DFT (r2SCAN) predicts that CaInLaGa (F-43m) has an electronic density of states near the Fermi level (within about 0.2 eV) of 0.639 states/eV per atom, a Fermi velocity averaged over the Fermi surface of 5.608 10⁵ m/s, a ħω_p (directional average) of 4.725 eV and a ρ × λ (directional average) of 14.47 10⁻¹⁶ Ω m².

DFT (PBEsol) gives intermetallic TiNbAl6 (C2/m) a resistivity ρ at 300 K of 17.8 micro-ohm cm.

In experiments on LiAlSe2 (Pna21), the band gap is 3.6 eV (powder, optical band gap). RS-DDH predicts that lithium aluminum selenide (LiAlSe2) (I-42d) has a computed band-gap energy of 4.47 eV.

In the lab, RbCl (Fm-3m) shows a volume of 35.60 Å³/atom (diffraction). r²SCAN+rVV10 gives rubidium chloride (RbCl) (P6_3/mmc) a volume per atom of 35.0 Å^3/atom.

WC gives cubic BaPbO3 (Pm-3m) a computed band-gap energy of 0.00 eV.

DFT (r2SCAN) gives intermetallic Y3ScHf4Ag4 (Cm) a Sc–neighbour distance averaged over the 12 closest atoms of 3.187 angstrom and an Y–neighbour distance averaged over the 12 closest atoms of 3.217 angstrom.

DFT (PBEsol) predicts that CuAgZnSiTe4 (I-4) has a G_Hill of 21.16 GPa, an E_VRH of 56.20 GPa, a highest Gamma-point phonon wavenumber of the calculated cell of 337.4 cm⁻¹, an alloy formation enthalpy from the I-42m parent compounds Cu2ZnSiTe4 and Ag2ZnSiTe4 of 2.636 meV atom⁻¹, a Voigt-Reuss-Hill Poisson ratio ν_VRH of 0.328 and a longitudinal wave speed c_L in a polycrystal of 3.758 km s⁻¹.

DFT (PBEsol) gives ordered SrS0.25Se0.75 (Cmmm) (at the lattice parameters of Ba4SSe3) a lowest optical phonon frequency at Γ (imaginary shown as negative) of 59.56 cm⁻¹, an ε_∞ (isotropic average) of 4.968 and a direction-averaged n(0) of 2.229.

DFT (PBEsol) gives intermetallic NiSn (P6/mmm) a lowest optical phonon frequency at Γ (imaginary shown as negative) of 79.95 cm⁻¹.

PET-OMat-S (machine-learned potential) gives Ba4Mg2PdAuSn4 (Imm2) a K_0 of 32 GPa.

PBEsol+D3 gives Sr3Ca3Ga4As8 (C2) a hole effective mass (harmonic mean over directions) of 0.200 mₑ.

DFT (r2SCAN) predicts that SrPdCu2 (R-3m) has a ρ_0λ along c of 26.62 10⁻¹⁶ Ω m².

DFT (PBEsol) predicts that TiNbCN (P-3m1) has a resistivity ρ at 300 K of 50.8 micro-ohm cm.

hybrid DFT (HSE06) predicts that intermetallic IrCu2 (P-3m1) has an enthalpy of formation of 0.07 eV per atom.

PET-OMAD-S (machine-learned potential) gives Al2CO (P-4m2) a lowest optical phonon frequency at Γ (imaginary shown as negative) of 308.3 cm⁻¹.

MACE-MPA-0+D3(BJ) (machine-learned potential) predicts that InGa3Te3S (P3m1) (at 0.5 GPa) (remark: without LO-TO splitting) has a maximum zone-center phonon frequency (no LO-TO splitting) of 262 cm⁻¹.

DFT (PBEsol) gives In2S3 (Imm2) (+2% uniaxial strain along [100]) an E_strain of 1.756 meV atom⁻¹ and a σ_uniaxial (tensile > 0) of 1.142 GPa.

SG4 predicts that CsKSe (P42/mmc) has a static k value of 8.3.

WC gives zinc blende ZnS (F-43m) (+3% axial strain along [110] at fixed cross-section) an E_strain of 6.758 meV atom⁻¹ and a σ_uniaxial (tensile > 0) of 3.660 GPa.

DFT (PBEsol) predicts that CaCo2B2O (I4/mmm) has a volume per atom of 10.1 Å^3/atom.

DFT (r2SCAN) predicts that intermetallic ZrNi6Al (P4/mmm) has an electronic density of states near the Fermi level (within about 0.2 eV) of 0.710 states/eV per atom.

rVV10 predicts that Pb4Br4ICl3 (Cm) (remark: doubtful: the cell and its end members may not have kept one structure) has an alloy formation enthalpy from the P21/m parent compounds PbBrI and PbBrCl of 25.77 meV atom⁻¹.

DFT (r2SCAN) predicts that CsYIn2I2Br4 (P1) has a volume per atom of 41.0 Å^3/atom.

PET-MAD-S 1.6 (machine-learned potential) predicts that hafnium zirconium nitride (Hf2ZrN2) (R-3m) has an enthalpy of formation of -1.59 eV per atom.